Calculated properties

LDA (VWN)+SOC gives VTa2Mo (P4/mmm) a calculated energy gap of 0.00 eV.
DFT (PBEsol) predicts that Ba2Sr2Ag (P4/mmm) (same cell size and shape as Ba2Sr2Cu) has a calculated energy gap of 0.00 eV.
DSH gives Rb2LaAgI6 (P-3m1) (same cell size and shape as Cs2LaAgI6) a calculated energy gap of 4.75 eV.
r2SCAN meta-GGA predicts that Be2SSe (I-42d) has a calculated energy gap of 3.28 eV.
HSE06+D3(BJ) predicts that CaThI6 (C2/m) has a calculated energy gap of 3.40 eV.
r2SCAN meta-GGA gives HfNbC (R3m) a calculated energy gap of 0.00 eV.
DFT (PBEsol) gives Mg2SSe (R-3m) a calculated energy gap of 1.93 eV.
r2SCAN+D4 gives LiTeO3F (C2/m) a calculated energy gap of 2.94 eV.
HSE06 hybrid DFT predicts that ZnCN2 (I-42d) (-0.5% uniaxial strain along [110]) has a calculated energy gap of 4.86 eV. When unstrained ZnCN2 (I-42d) is measured, the band gap is 4.32 eV (indirect gap).
HSE06 hybrid DFT predicts that SrCaIr2Si2 (P4mm) has a calculated energy gap of 0.00 eV.
BEEF-vdW predicts that Ba2Au4ZnGaIn2 (C222) has a calculated energy gap of 0.00 eV.
optB88-vdW gives Ti3In3Al2 (P-62m) a calculated energy gap of 0.00 eV.
HSEsol predicts that Mg5ZnS2Te4 (P3m1) (+2.4% biaxial strain parallel to (0001)) has a calculated energy gap of 2.53 eV.
DFT (PBEsol) predicts that Sn4SiGe5 (Imm2) (-1% biaxial strain in the (010) plane) has a calculated energy gap of 0.00 eV.
HSE06 hybrid DFT gives L21 TaCo2Al (-2.25% biaxial strain parallel to (001)) a calculated energy gap of 0.00 eV.
DD-r2SCANH gives InAlGa2Sb4 (Amm2) a calculated energy gap of 0.76 eV.